Calculated properties

According to r2SCAN, CsPdPu2S4 (Cmcm) has a spin polarization P of the electric current of 71 %.

According to r2SCAN+rVV10, Y4InAsTe2 (P2/m) has an electric field gradient V_zz at In of 11.5 ×10²¹ V/m², an asymmetry parameter η of the In EFG tensor of 0.19, a modulus of the indium nuclear quadrupole coupling e²Qq/h of 215 MHz, a position of the highest-frequency peak in the indium NQR spectrum of 35.7 MHz, an electric field gradient V_zz at As of 2.01 ×10²¹ V/m² and an asymmetry parameter η of the As EFG tensor of 0.12.

At the r2SCAN level, rhombohedral Sc₈GeTe₄Se₃ (R3̄m) shows a worst-axis resistivity scaling figure of merit ρ_0 × λ of 40.9 ×10⁻¹⁶ Ω m².

At the r2SCAN level, cubic Ti₂VW (F4̄3m) shows an avg. Bader vol. (Ti) of 11.4 Å^3, an avg. Bader vol. (V) of 13.3 Å^3 and an avg. Bader vol. (W) of 26.8 Å^3.

As measured, SrMgF4 (P21) has a volume of 13.31 Å³/atom (298 K, diffraction). At the r2SCAN level, orthorhombic SrMgF₄ (Cmc2₁) shows an average volume per atom of 13.3 Å³ per atom.

At the r2SCAN level, LaMg11Zn (C2/m) shows an ε_2 at 3 eV excluding the intraband (Drude) term of 8.3 and an ε_2 at 5 eV excluding the intraband (Drude) term of 1.5.

At the r2SCAN level, orthorhombic ZrSe (Pnma) shows an avg. Bader vol. (Zr) of 16.0 Å^3 and an avg. Bader vol. (Se) of 25.1 Å^3.

At the r2SCAN+rVV10 level, orthorhombic Ag₂SnTe₃ (Fdd2) shows a density of states at the Fermi level of 0.005 per eV per atom.

According to r2SCAN+rVV10, tetragonal Cs₂KCa₂Br₇ (I4/mmm) has a shortest Ca–Br distance of 2.81 Å, a shortest Cs–Br distance of 3.55 Å and a shortest K–Br distance of 3.87 Å.

According to r2SCAN, cubic AuGaSn (F4̄3m) has a heat of formation of -0.11 eV per atom.

At the r2SCAN level, rhombohedral La₂Pd₆GeB (R3̄m) shows an average QTAIM charge of La of 1.62 e, an average QTAIM charge of Pd of -0.54 e, an average QTAIM charge of Ge of -0.17 e and an average QTAIM charge of B of 0.15 e.

At the r2SCAN+rVV10 level, Sn2SiS4 (P21/m) shows an average volume per atom of 24.1 Å³ per atom.

According to r2SCAN+rVV10 shifted to the HSE06 gap, rhombohedral Cu₂PtBr₆ (R3̄) has a refractive index in the long-wavelength limit of 2.75, an electronic dielectric constant of 7.54, a refractive index at 589 nm of 3.83, a long-wavelength refractive-index anisotropy of 0.425, a double refraction for 589 nm light of 0.715 and an energy at which direct absorption first reaches 1 per micrometre of 1.88 eV.

According to r2SCAN, cubic Sr₂Ca₆IrAu (Fm3̄m) has a CIE L* of 77, an a* of 5, a CIELAB b* of -4 and a C*_ab of 7.

According to r2SCAN, Sr6Au2In (Immm) has a plasma energy ħω_p of 1.70 eV, a Fermi velocity v_F (rms) of 2.46 ×10⁵ m/s, a ρ_0 × λ of 47.0 ×10⁻¹⁶ Ω m², a ħω_p,min of 1.32 eV, a Drude plasma energy (maximum over directions) of 2.11 eV and a product of resistivity and electron mean free path along the most favourable axis of 35.1 ×10⁻¹⁶ Ω m².

According to r2SCAN, orthorhombic BaICl (Pnma) has a bandgap (r2SCAN, SOC not included) of 4.11 eV.

At the r2SCAN level, cubic V₆CoIr (Pm3̄) shows an average QTAIM charge of V of 0.66 e, an average QTAIM charge of Co of -1.50 e and an average QTAIM charge of Ir of -2.47 e.

At the r2SCAN level, EuCo2Ga8 (Pbam) shows a Eu 5d contribution to N(E_F) in states per eV per Eu atom of 0.14, a Eu 4f contribution to N(E_F) in states per eV per Eu atom of 0.39, a Co 3d contribution to N(E_F) in states per eV per Co atom of 0.33, a Ga 4s contribution to N(E_F) in states per eV per Ga atom of 0.023 and a Ga 4p contribution to N(E_F) in states per eV per Ga atom of 0.10.

According to r2SCAN, tetragonal Sc₂FeAl₄Si₂ (I4/mmm) (remark: metallic, and in good metals electrons carry most of the heat) has a B/G ratio of 1.59, a longitudinal sound velocity of 7.42 km s⁻¹, a sound velocity v_T (shear mode) of 4.33 km s⁻¹, an average elastic wave velocity v_m of 4.81 km s⁻¹, a Debye temperature of 561 K and a κ_L,min of 1.4 W/mK.

At the r2SCAN level, the 99Ru Mössbauer spectrum of ScZrRu (Cmcm) shows a δ_IS (Ru, rel. to Ru metal) of -0.04 mm/s, an electric quadrupole interaction parameter eQV_zz for ruthenium of -0.63 mm/s, an electric field gradient V_zz at Ru of -8.19 ×10²¹ V/m² and an asymmetry parameter η of the Ru EFG tensor of 0.83.

According to r2SCAN, AgAl5Se8 (C2) has a stiffness coefficient c44 of 30.9 GPa, a stiffness coefficient c55 of 15.0 GPa, a stiffness coefficient c66 of 32.9 GPa, a stiffness coefficient c15 of 0.7 GPa, a stiffness coefficient c25 of 0.3 GPa and a stiffness coefficient c35 of 0.2 GPa.

According to r2SCAN, trigonal RbAcCr₂O₈ (P3̄m1) has a modulus of the chromium nuclear quadrupole coupling e²Qq/h of 3.35 MHz, a position of the highest-frequency peak in the chromium NQR spectrum of 1.68 MHz, an electric field gradient V_zz at Ac of -35.1 ×10²¹ V/m² and an asymmetry parameter η of the Ac EFG tensor of 0.00.

At the r2SCAN level, La2ScRh4Sn3 (P-4m2) shows an average volume per atom of 21.8 Å³ per atom.

At the r2SCAN+rVV10 level, rhombohedral RbNaIn₂Br₆ (R3) shows a CBM effective mass of 0.58 m_0.